Simulation summary

As measured, Nb (Im-3m) has a volume of 17.98 Å³/atom (diffraction). CHGNet 0.3.0 (machine-learned potential) predicts that Nb in Im-3m has an atomic volume of 18 A^3/atom.
RPA@r2SCAN predicts that IrNiGe2Si2 in R-3m has an enthalpy of formation of -0.2 eV per atom.
LDA gives Ti4FeCu3 in P4/mmm a density of states within about 0.2 eV of the Fermi energy of 1.330 states/eV per atom, a spin polarization near the Fermi level of -3.52 % and a maximum spin magnetic moment on a single atom of 0.390 Bohr magnetons.
r2SCAN predicts that Sc4InGa2N7 in R-3m (at 4.5 GPa) has an atomic volume of 11 A^3/atom.
PET-MAD-S 1.6 (machine-learned potential) predicts that lutetium polonide in P63/mmc has a VRH shear modulus G of 24.90 GPa, a Hill Young's modulus E_H of 64.01 GPa, an elastic stiffness constant C11 of 73.92 GPa, an elastic stiffness constant C12 of 33.13 GPa, an elastic stiffness constant C13 of 35.77 GPa and an elastic stiffness constant C33 of 93.17 GPa.
HSE06 predicts that Pd5In in C2/m (on the lattice of Pd5Ag) has a density of states within about 0.2 eV of the Fermi energy of 0.441 states/eV per atom.
r2SCAN predicts that Ag2HgSiSe4 in Pmn21 has a crystallographic density D_x of 6.113 g/cm3, an average nearest-neighbor distance of 2.414 Å, an a of 8.109 Å, a lattice parameter b of 7.327 Å, a c of 6.952 Å and a mean distance d_avg of the 4 nearest atoms from the Si site of 2.291 Å.
As measured, YBO2Se (Cmc21) has a = 5.662, b = 16.586 Å (on the paper's own axes). HSE06 predicts that YBO2Se in Cmc21 (+1.2% uniaxial strain along [010]) has an a of 5.611 Å, a lattice parameter b of 16.77 Å, a c of 4.164 Å, a crystallographic density D_x of 3.573 g/cm3, an average nearest-neighbor distance of 1.825 Å and a d_min(O–first shell) of 1.322 Å.
vdW-DF3-opt1 gives Hf2Pt2GaBi in P-4m2 a θ_D from the mean sound velocity of 245.0 K.
SevenNet-l3i5 (machine-learned potential) predicts that LaPt4CuGa2 in C2/m has a VRH shear modulus G of 16.51 GPa, a Hill Young's modulus E_H of 47.61 GPa, a Hill-averaged Poisson ratio of 0.442, a longitudinal sound velocity v_l (polycrystalline) of 3.452 km s⁻¹, a transverse acoustic velocity v_T in polycrystalline form of 1.116 km s⁻¹ and a θ_D from the mean sound velocity of 145.5 K.
PBEsol predicts that MoCo2Al in Fm-3m (spins up-up-down-down) has a net spin moment of 0.0 μ_B/atom.
PBEsol gives LaCuSb2O7Cl in P4/mmm (at 12 GPa) an atomic volume of 14 A^3/atom.
HISS predicts that ScPtCo2 in P4/mmm (spins up-down-up-down) has a density of states within about 0.4 eV of the Fermi energy of 0.262 states/eV per atom and a maximum spin magnetic moment on a single atom of 1.659 Bohr magnetons.
vdW-DF-cx predicts that Y2MoCo2 in Immm has a density of states within about 0.2 eV of the Fermi energy of 0.883 states/eV per atom.
rev-vdW-DF2 predicts that tungsten thiotetrabromide in P-1 (at 2 GPa) has an electron effective mass of 1.94 m0.
SOGGA gives MoRu2Co in Pmm2 an enthalpy of formation of 0.0 eV per atom.
HSE06+D3 gives chlorine in Cmce (at 3 GPa) a calculated direct band gap of 4.258 eV and a hole conductivity effective mass (directional harmonic mean) of 1.263 m0.
Experiment gives TaO2 (I41/a) a volume of 11.31 Å³/atom (diffraction). r2SCAN+D3(BJ) predicts that tantalum dioxide in Fmm2 has an atomic volume of 13 A^3/atom.
r2SCAN predicts that Mg2Zn4SSe5 in Cm has an atomic volume of 23 A^3/atom.
r2SCAN+D3(BJ) gives GaBiS in C2/m (+1% biaxial strain in the (100) plane) an atomic volume of 27 A^3/atom.
rSCAN predicts that MgCoIrSn in F-43m has a net spin moment of 0.3 μ_B/atom.
PBEsol predicts that K2UO4 in I4/mmm has an ε_s of 13.
rev-vdW-DF2 gives Sr2AuAl in Amm2 a density of states within about 0.2 eV of the Fermi energy of 0.841 states/eV per atom and a mean Fermi speed of 3.662 10⁵ m/s.
r2SCAN+rVV10 predicts that C14H14N4O4 in P-1 (remark: doubtful: it includes the strain energy of another functional's geometry) has an enthalpy of formation of -0.3 eV per atom.
HSE06+D3 predicts that Sc2Te2ClBr in Cm has a calculated direct band gap of 2.972 eV and a hole conductivity effective mass (directional harmonic mean) of 0.757 m0.
In the lab, YSe (Fm-3m) shows a = 5.701 Å (powder X-ray diffraction). r2SCAN gives rocksalt yttrium monoselenide a crystallographic density D_x of 5.840 g/cm3, an average nearest-neighbor distance of 2.879 Å, an a of 5.758 Å and a mean distance d_avg of the 6 nearest atoms from the Se site of 2.879 Å.
r2SCAN gives AuGa3As2Se2 in P-4m2 a crystallographic density D_x of 6.242 g/cm3, an average nearest-neighbor distance of 2.471 Å, an a of 4.009 Å, a c of 11.81 Å and a mean distance d_avg of the 4 nearest atoms from the Au site of 2.601 Å.
r2SCAN+D3(BJ) predicts that C10H10O4Te2 in P-1 (at 0.5 GPa) has an atomic volume of 11 A^3/atom.
As measured, unstrained Bi2Te3 (R-3m) has a band gap of 0.15 eV (300 K). HSE06+D3 gives Bi2Te3 in P-3m1 (+2% biaxial strain in the (0001) plane, other dimensions held) a calculated band-gap energy of 1.0 eV.
r2SCAN predicts that Be3CdCu3S7 in R3m has a crystallographic density D_x of 3.869 g/cm3, an average nearest-neighbor distance of 2.187 Å, an a of 3.588 Å, a c of 64.06 Å and a mean distance d_avg of the 4 nearest atoms from the Cu site of 2.240 Å.
r2SCAN predicts that barium bismuthate in P-1 (remark: doubtful: the gap is so narrow that the bands may be crossed or inverted) has a calculated band-gap energy of 0.1 eV.
PBEsol gives Cu3Co4Ni5 in Pmm2 a crystallographic density D_x of 9.373 g/cm3, an average nearest-neighbor distance of 2.447 Å, an a of 3.456 Å, a lattice parameter b of 3.508 Å, a c of 10.52 Å and a mean distance d_avg of the 12 nearest atoms from the Cu site of 2.468 Å.